- melilite-type Be$_2$La$_2$GeO$_7$: HSE06 calculated smallest direct gap 5.95 eV, bandgap calculated with spin–orbit coupling (SOC) 5.94 eV
- MgB$_9$N (space group R$\bar{3}$m): DD-r2SCANH calculated energy band gap 2.62 eV
- Al$_{16}$Fe$_3$Y$_4$ (space group P4/mmm): r²SCAN (remark: the magnetic order is undecided) largest atomic magnetic moment 1.83 μ_B, μ$_{0M}$ 0.00 T, unsigned degree of spin polarisation at E$_F$ 0.00 %, energetic preference for ferromagnetism over the lowest-lying alternative ordering -65 meV per magnetic atom
- TlMo3Se3 (space group P63/m): r²SCAN atomic volume 23.2 Å³/atom
- Sr$_3$Ge$_2$As$_4$ (space group C2/c): r²SCAN bulk modulus B 44 GPa
- SnSe$_2$ (tin diselenide) (space group I4/mcm), (211) face: r2SCAN+rVV10 surface energy γ 0.34 J/m²
- AgIn5S8 (space group F-43m): DD-r2SCANH with spin-orbit coupling calculated energy band gap 1.24 eV; vs lab value: AgIn5S8 (alloy, Fd-3m): band gap 1.9 eV (20 K, optical absorption edge)
- TiZr$_2$N (space group Immm), (103) face: the study of adsorption in HSE06 (starting from r2SCAN's structures) ΔE_H* (HSE06) -1.137 eV